First-principles data

According to r2SCAN meta-GGA, Sr2La2O5 in Cmcm has a net magnetization of 0.0 Bohr magnetons per atom. At the r2SCAN meta-GGA level, Mg4SnP4 in P-43m shows a net magnetization of 0.0 Bohr magnetons per atom. At the DFT (PBE) level, Cs4KGdTe4 in I222 shows a net magnetization of 0.7 Bohr magnetons per atom. According to r2SCAN meta-GGA, Hf2Zr3O10 in C2/m has a net magnetization of 0.0 Bohr magnetons per atom. At the DFT (PBE) level, Sc2NiSi2 in C2/m shows a net magnetization of 0.1 Bohr magnetons per atom. At the r2SCAN meta-GGA level, LaFeNi3Cu in P-6m2 shows a net magnetization of 0.6 Bohr magnetons per atom. At the r2SCAN meta-GGA level, WMo2C3 in P-62m shows a net magnetization of 0.0 Bohr magnetons per atom. At the r²SCAN+rVV10 level, NaLi2AlF6 in Pc shows a net magnetization of 0.0 Bohr magnetons per atom. According to r2SCAN meta-GGA, NaGeON in Pca21 has a net magnetization of 0.0 Bohr magnetons per atom. According to r2SCAN meta-GGA, Na5LiSbP in P-6m2 has a net magnetization of 0.0 Bohr magnetons per atom. At the r²SCAN+D4 level, (SCl3)(SO3Cl) in P3 shows a net magnetization of 0.0 Bohr magnetons per atom. At the DFT (PBE) level, Ta7Ni in Pm-3 shows a net magnetization of 0.0 Bohr magnetons per atom. According to r2SCAN meta-GGA, LiSc3Al2 in P4/nmm has a net magnetization of 0.0 Bohr magnetons per atom. At the r2SCAN meta-GGA level, CaNi3P6 in P2/m shows a net magnetization of 0.0 Bohr magnetons per atom. According to HSE06 hybrid DFT, monoclinic CuF2 has a net magnetization of 0.0 Bohr magnetons per atom. According to r2SCAN meta-GGA, Mn4Rh2PdAu in Immm has a net magnetization of 0.0 Bohr magnetons per atom. According to r²SCAN+rVV10, LaGdI5Br in P1 (remark: the magnetic order is undecided) has a net magnetization of 0.9 Bohr magnetons per atom. According to r²SCAN+rVV10, CuAl2Cl7 in C2 has a net magnetization of 0.0 Bohr magnetons per atom. According to r2SCAN meta-GGA, KCd3InO5 in R3m has a net magnetization of 0.0 Bohr magnetons per atom. According to r2SCAN meta-GGA, La9Ni2Sb3As6 in P-3m1 has a net magnetization of 0.0 Bohr magnetons per atom. At the r²SCAN+rVV10 level, K2PdI3Cl in Amm2 shows a net magnetization of 0.0 Bohr magnetons per atom. According to r2SCAN meta-GGA, Sr2Cu2O5 in Pbam has a net magnetization of 0.0 Bohr magnetons per atom. At the r²SCAN+U level, BaMnO2 in P3121 shows a net magnetization of 0.0 Bohr magnetons per atom. At the r²SCAN+rVV10 level, NaRhCd3 in P-3m1 shows a net magnetization of 0.0 Bohr magnetons per atom. At the r²SCANh level, MoSiN2 in I-42d shows a net magnetization of 0.0 Bohr magnetons per atom. At the r²SCAN+rVV10 level, LaCoGeH2 in P-6m2 shows a net magnetization of 0.0 Bohr magnetons per atom. According to r2SCAN meta-GGA, Na2SiB3 in R-3m has a net magnetization of 0.0 Bohr magnetons per atom. At the r²SCANh level, Fe3O4 in Imma shows a net magnetization of 0.1 Bohr magnetons per atom. When Fe3O4 (Fd-3m) is measured, the saturation moment per atom is 0.6 μB (0 K). At the DFT (PBE) level, Ba3CdS4 in I-43m shows a net magnetization of 0.0 Bohr magnetons per atom. At the r²SCAN+U level, Sr2CrOsO6 in P4/nnc shows a net magnetization of 0.0 Bohr magnetons per atom. Experimentally, Sr2CrOsO6 (R-3) has a saturation moment per atom of 0.022 μB (polycrystal, 4.5 K, vibrating-sample magnetometry up to 35 T). At the r2SCAN meta-GGA level, LuCo2Ge2 in I4/mmm shows a net magnetization of 0.0 Bohr magnetons per atom. At the r²SCAN+rVV10 level, AgSc2Se4 in Fd-3m shows a net magnetization of 0.0 Bohr magnetons per atom.